KZrSnF7 (Pmna): calculated and measured properties

Volume: calculated: DFT (r2SCAN) 15.45 Å³/atom; PBE0 15.84 Å³/atom | expt.: 15.50 Å³/atom (diffraction)